DFT results

Task: estimate the r²SCAN result for a substitutional palladium impurity at the yttrium site in zircon-type YVO4 (sublattice concentration 1/8).
Answer: a-axis length 7.073 angstrom, cell length c 6.324 angstrom, average bond length at the dopant site (8 nearest neighbors) 2.362 angstrom and ΔV/V (per-atom volumes) -0.924 %

Task: estimate the r2SCAN+SOC result for the (001) surface of Ti5Mo (P-1) (6.6 Å film).
Answer: computed energy gap 0.00 eV

Task: estimate the HSE06 result for Ag1 In5 Te8 (P-42m).
Answer: computed widest band gap in the vicinity of the Fermi level 1.122 eV and computed gap between the highest occupied and lowest unoccupied levels 1.122 eV
When it is measured, the band gap is 1.11 eV (optical).

Q: What does LDA give for Pd substituting for Cu in MgTiCu4In2 (P4/mmm) (1 in 16) (remark: doubtful: it includes the strain energy of another functional's geometry)?
A: The substitution energy E_sub is -1.16 eV.

Task: estimate the HSE06 result for Mo1 Se1 Te3 V1 (C2/m) (remark: doubtful: it includes the strain energy of another functional's geometry).
Answer: formation enthalpy -0.38 eV per atom

Task: estimate the r²SCAN result for a substitutional calcium impurity at the yttrium site (15-fold site) in Ag1 Y5 Zn2 (Fmmm) (sublattice concentration 1/20).
Answer: density of states within about 0.4 eV of the Fermi energy 1.030 states/eV per atom

Q: What does r²SCAN give for Cu5 Sn1 (R32)?
A: The computed energy gap is 0.00 eV.
In experiments on Cu5 Sn1 (phase not stated), the band gap is 0 eV (metallic, no gap).

Task: estimate the PBEsol result for Bi2 I1 In1 S4 (C2/m).
Answer: Debye temperature (elastic) 189.1 K

Task: estimate the r2SCAN+D3(BJ)-ATM result for a substitutional chlorine impurity at the sulfur site (site 3 of 4) in Pt4 S4 Se3 Te1 (Pm) (sublattice concentration 1/8) (remark: doubtful: it includes the strain energy of another functional's geometry).
Answer: substitution energy E_sub 0.39 eV

Q: What does PBEsol give for HfZrTi2N4 (P4mm)?
A: The formation enthalpy is -1.87 eV per atom.

Task: estimate the HSE12s result for a substitutional lead impurity at the tin site in Ba1 Cu2 Se4 Sn1 (Ama2) (sublattice concentration 1/4) (remark: doubtful).
Answer: computed widest band gap in the vicinity of the Fermi level 1.398 eV
Experiment gives undoped Ba1 Cu2 Se4 Sn1 (Ama2) a band gap of 1.72 eV (powder).

Task: estimate the HSE06+D3(BJ) result for O1 S2 Sb2 (P4/nmm).
Answer: median energy of optical transitions 2.053 eV

Task: estimate the LDA result for a neutral vacant sulfur site (site 4 of 7) in Mo1 Nb3 S7 Se1 (R3m) (36-atom host supercell).
Answer: density of states within about 0.4 eV of the Fermi energy 0.522 states/eV per atom

Task: estimate the OFR2 result for W substituting for Ti in half-Heusler TiPtGe (F-43m) (1 in 8) (remark: doubtful: the moment doesn't fit the electron count, so bands are partly filled on this k-mesh).
Answer: total spin magnetic moment of the cell 1.778 Bohr magnetons and maximum local spin moment 0.841 Bohr magnetons

Q: What does r2SCAN+SOC give for neutral interstitial hydrogen in C3 Ge1 Si3 Sn1 (P3m1) (pure-element reservoirs, 48-atom supercell) (remark: doubtful: it includes the strain energy of another functional's geometry)?
A: The defect formation energy is 0.57 eV.

Task: estimate the r²SCAN result for Cu1 Se3 Ti1 Tl1 (P21/m).
Answer: a-axis length 8.344 angstrom, length of lattice vector b 3.758 angstrom, cell length c 9.642 angstrom, theoretical density 6.581 g/cm^3, average nearest-neighbour interatomic distance 2.593 angstrom and interaxial angle β in the conventional cell 112.7 degrees

Task: estimate the HSEsol result for a two-dimensional (2D) nanosheet of Nb1 S2 Te2 W1 (Cm) (layer number N = 1).
Answer: density of states within about 0.2 eV of the Fermi energy 0.471 states/eV per atom

Task: estimate the HSE06 result for a neutral Se vacancy (site 4 of 6) in Pt4SSe6Te (Cm) (24-atom cell).
Answer: density of states within about 0.4 eV of the Fermi energy 0.210 states/eV per atom

Task: estimate the r²SCAN result for Mo substituting for Re in Li5ReN4 (Pmmn) (1 in 4).
Answer: threshold energy for strong absorption (10 per micrometer) 3.647 eV, spectral reflectance at 589 nm 16.92 %, optical constant n at 589 nm 2.397, extinction coefficient at 589 nm 0.045, optical constant n at 193 nm 2.024 and extinction coefficient at 193 nm 1.145

Task: estimate the PBEsol result for Pb3 S1 Se1 Te1 (P21/m).
Answer: formation enthalpy -0.41 eV per atom

Q: What does r²SCAN give for Cr1 Pd3 Pt12 (P4/mmm)?
A: The formation enthalpy is -0.11 eV per atom.

Task: estimate the r²SCAN result for F1 K1 Se2 Zr1(010) (P21/m) (7.7 Å slab).
Answer: surface energy 0.47 J m-2

Task: estimate the HSE06 result for a (100) film of InAlO3 (about 10 Å thick (on the ordered crystal's own axes)).
Answer: ionization potential (IP) 7.76 eV

Task: estimate the r²SCAN result for Co1 Si1 Ti1 (P4/nmm).
Answer: density of states within about 0.4 eV of the Fermi energy 0.642 states/eV per atom